Calculated properties

Task: estimate the LDA (VWN) result for AgLaNCl (R3m, rhombohedral).
Answer: electron effective mass 0.37 m_e

Q: What does r²SCAN give for 6H-SiC (relaxed from P63mc)?
A: The volume is 10 Å³/atom.
As measured, it has a volume of 10.36 Å³/atom (6-layer polytype, diffraction).

Task: estimate the SCAN result for wüstite (FeO) (initial structure: rock salt).
Answer: density of states within about 0.2 eV of the Fermi level 0.593 states/eV per atom, mean Fermi velocity 3.371 10⁵ m/s, spin polarisation near the Fermi level -99.92 % and largest spin moment on one atom 3.678 μB
In the lab, it shows an ordered moment of 4.03 μB (for Fe, for the composition Fe₀.₉₉O, at 8 K, by neutron diffraction, on a powder).

Q: What does MACE-MPA-0 (machine-learned potential) give for ZrIn3N4 (Pm-3m)?
A: The lowest optical phonon at the zone centre (negative if imaginary) is 79.09 cm⁻¹.

Q: What does GFN1-xTB (tight binding) give for Sn3Si5 (P-43m, cubic)?
A: The shear modulus (Hill average) is 25.78 GPa, the Young's modulus (Hill average) is 69.16 GPa, the elastic constant C11 is 100.2 GPa, the elastic constant C12 is 59.02 GPa and the elastic constant C44 is 29.99 GPa.

Task: estimate the r²SCAN result for Sn3Ge4Te7 (C2/m, monoclinic) (+3% equibiaxial strain in (010)).
Answer: volume 30 Å³/atom

Task: estimate the PET-MAD-S 1.6 (machine-learned potential) result for CaZnSeTe (R3m, rhombohedral) (at a pressure of 1.5 GPa).
Answer: volume 24 Å³/atom

Q: What does GGA-PBE give for Cu4InGa3O8 (P-3m1, trigonal)?
A: The lattice constant a is 3.103 Å, the lattice constant c is 23.28 Å, the density is 6.040 g/cm³, the mean distance to the nearest neighbour is 1.918 Å, the shortest distance from Cu to its first shell of neighbours is 1.863 Å and the longest distance from Cu to its first shell of neighbours is 1.868 Å.

Q: What does PBE0@PBE give for Ag5PS4Cl2 (Amm2, orthorhombic)?
A: The computed band gap is 3.3 eV.
When it is measured, the band gap is 2.71 eV (powder, UV-vis-NIR diffuse reflectance).

Task: estimate the GGA-PBE result for Ag3Cu3N2 (P-4m2, tetragonal) (+1.5% strain along [110], no Poisson relaxation).
Answer: electron effective mass 0.61 m_e

Q: What does r²SCAN give for HfWO5 (Pm, monoclinic) (strained +1.2% in shear between [010] and [001])?
A: The hole mass (harmonic mean over directions) is 2.216 m_e, the energy relative to the unstrained cell is 0.069 meV/atom and the shear stress is 0.531 GPa.

Task: estimate the PET-OMat-S (machine-learned potential) result for marcasite FeS2 (+3% equibiaxial strain in (001)).
Answer: energy relative to the unstrained cell 21.95 meV/atom and mean in-plane stress, positive in tension 7.902 GPa

Q: What does PBE+U give for Ni2Sn2O7 (Fd-3m, cubic)?
A: The magnetic moment is 0.2 μB/atom.

Task: estimate the GFN1-xTB (tight binding) result for SnSi2Ge3 (P3m1, trigonal) (+2% equibiaxial strain in (0001)).
Answer: volume 25 Å³/atom

Task: estimate the GGA-PBE result for chalcopyrite CuGaSe2 (I-42d) (at 3 GPa).
Answer: change in volume -4.409 %

Q: What does PET-MAD-S 1.6 (machine-learned potential) give for ZrBeSi (P63/mmc, hexagonal) (-3% equibiaxial strain in (11-20))?
A: The energy relative to the unstrained cell is 24.97 meV/atom and the mean in-plane stress, positive in tension is -9.796 GPa.

Q: What does GGA-PBE give for BAlSb2 (P-4m2, tetragonal) ([110] axis strained uniaxially by +2.4%)?
A: The volume is 24 Å³/atom.

Task: estimate the HSEsol result for Ga3P2Sb (I-4m2, tetragonal).
Answer: computed band gap 1.2 eV
As measured, Ga3P2Sb (alloy, F-43m) has a band gap of 1.65 eV (film).

Q: What does DFT-LDA give for InTe (P63/mmc, hexagonal) (at the lattice parameters of InSe) (remark: doubtful)?
A: The shear modulus (Hill average) is 20.36 GPa, the Young's modulus (Hill average) is 55.49 GPa, the elastic constant C11 is 90.20 GPa, the elastic constant C12 is 52.99 GPa, the elastic constant C13 is 48.24 GPa and the elastic constant C33 is 134.8 GPa.

Task: estimate the GGA-PBEsol result for Li8PbO6 (R-3, rhombohedral) (strained +6.75% in shear between [1-100] and [0001]).
Answer: electron effective mass 0.67 m_e

Q: What does r²SCAN give for Ti2Ag (I4/mmm, tetragonal)?
A: The density of states within about 0.2 eV of the Fermi level is 0.578 states/eV per atom and the mean Fermi velocity is 3.850 10⁵ m/s.

Q: What does GGA-PBE give for Ti3VCN3 (Amm2)?
A: The density of states within about 0.2 eV of the Fermi level is 0.432 states/eV per atom.

Q: What does DFT-LDA give for HfTi3Si8 (C222) (+1% biaxial strain in the (001) plane)?
A: The volume is 14 Å³/atom.

Task: estimate the PET-OMat-S (machine-learned potential) result for HfZr2Al (Fm-3m, cubic).
Answer: elastic constant C11 81.58 GPa, elastic constant C12 97.73 GPa and elastic constant C44 51.96 GPa

Task: estimate the GGA-PBE result for L12 Pd3Fe.
Answer: formation energy -0.1 eV/atom
Experimentally, it has a formation enthalpy of -63.99 kJ/mol (high-temperature direct synthesis calorimetry).

Q: What does GGA-PBE give for YAlN2 (P-6m2, hexagonal)?
A: The bulk modulus is 143 GPa.

Q: What does MACE-MPA-0 (machine-learned potential) give for AgIn (R-3m, rhombohedral)?
A: The energy relative to the P4mm structure is 5.22 meV/atom.

Task: estimate the PBE+U result for Ag2ZnCrF7 (Imma, orthorhombic).
Answer: largest spin moment on one atom 2.920 μB

Q: What does PBE+U give for Tb3Gd2Pt3 (P63/mcm)?
A: The formation energy is -0.9 eV/atom.

Q: What does r²SCAN give for Ge4S2SeTe (C2/m, monoclinic)?
A: The mean distance from the Ge site to its 6 nearest neighbours is 2.802 Å.

Q: What does PBE+U give for Fe2V4O13 (Fmmm, orthorhombic)?
A: The lattice constant a is 3.729 Å, the lattice constant b is 11.87 Å and the lattice constant c is 21.40 Å.

Task: estimate the GGA-PBE result for Ga2ScAlO6 (P4/mmm).
Answer: density of states within about 0.2 eV of the Fermi level 0.631 states/eV per atom